Computed values

[DFT-r2SCAN] ScFe2Ga (Pmma, #51): mean atomic volume = 15.4 Å³/atom
[DFT-r2SCAN] Nb4AlGeC2 (P-6m2): mean atomic volume = 14.5 Å³/atom
[r²SCAN+rVV10] Cu(HSeO3)2·2H2O (P2_1/c, #14): mean atomic volume = 10.0 Å³/atom
[DFT-r2SCAN] CsGaH4 (P4_2/nmc, #137): mean atomic volume = 20.1 Å³/atom
[DFT-r2SCAN] Mg2Ni2Ga (C2/c, #15): mean atomic volume = 15.1 Å³/atom
[r²SCAN+rVV10] Y4GaI5 (C2/m): mean atomic volume = 33.5 Å³/atom
[DFT-r2SCAN] YFe3 (R-3m, #166): mean atomic volume = 15.8 Å³/atom
[r²SCAN+rVV10] C16H12F6N2O2Pd (P-1, #2): mean atomic volume = 10.2 Å³/atom
[DFT-r2SCAN] Ir2NiGe (Fmmm, #69): mean atomic volume = 13.2 Å³/atom
[DFT-r2SCAN] BaSrPtAu (P3m1, #156): mean atomic volume = 30.8 Å³/atom
[DFT-r2SCAN] NiRh4Pt3 (I4/mmm, #139): mean atomic volume = 14.1 Å³/atom
[r²SCAN+rVV10] ZnBrF (P2_1/c, #14): mean atomic volume = 23.6 Å³/atom
[DFT-r2SCAN] Cs2SiH4F2 (C2/m): mean atomic volume = 16.7 Å³/atom
[r²SCAN+rVV10] Rb5Pa3Te8 (R-3m, #166): mean atomic volume = 40.0 Å³/atom
[r²SCAN+U+rVV10] NaMnCl4 (C2/c, #15): mean atomic volume = 23.5 Å³/atom
[DFT-r2SCAN] alpha-aluminum trifluoride (R-3c, #167): mean atomic volume = 10.7 Å³/atom; vs measured: volume 10.90 Å³/atom (diffraction)